DFT results

Nb₃Cu (space group Cmmm); DFT (PBEsol) (remark: without LO-TO splitting); highest phonon wavenumber at q = 0 (without LO–TO splitting): 232 cm⁻¹
GdGa₃O₆ (space group R3), under uniaxial strain of +2.4% in the [0001] direction, other dimensions fixed; hybrid DFT (HSE06) (remark: without LO-TO splitting); highest phonon wavenumber at q = 0 (without LO–TO splitting): 676 cm⁻¹
chalcopyrite BeSiAs₂; PET-OMAD-S (machine-learned potential) (remark: without LO-TO splitting); highest phonon wavenumber at q = 0 (without LO–TO splitting): 558 cm⁻¹
Ga₃AlP₃Sb (space group Amm2); GFN1-xTB (tight binding) (remark: without LO-TO splitting); highest phonon wavenumber at q = 0 (without LO–TO splitting): 407 cm⁻¹
Sc₂InN₃ (space group P2₁/m); PET-OMAD-S (machine-learned potential) (remark: without LO-TO splitting); highest phonon wavenumber at q = 0 (without LO–TO splitting): 622 cm⁻¹
TlNbO4 (space group P2/c); vdW-DF2 (remark: without LO-TO splitting); highest phonon wavenumber at q = 0 (without LO–TO splitting): 704 cm⁻¹
3R-tantalum(IV) sulfide (space group R3m), ε_biax = +2% in the (0001) plane; r2SCAN+D3(BJ) (remark: without LO-TO splitting); highest phonon wavenumber at q = 0 (without LO–TO splitting): 402 cm⁻¹ [lab value: unstrained TaS2 (2H, P63/mmc): highest zone-centre phonon 404 cm⁻¹ (single crystal, 300 K, Raman spectroscopy)]
PbBrI (space group P2₁/m), ε_biax = -2% in the (100) plane; r2SCAN+rVV10 (remark: without LO-TO splitting); highest phonon wavenumber at q = 0 (without LO–TO splitting): 129 cm⁻¹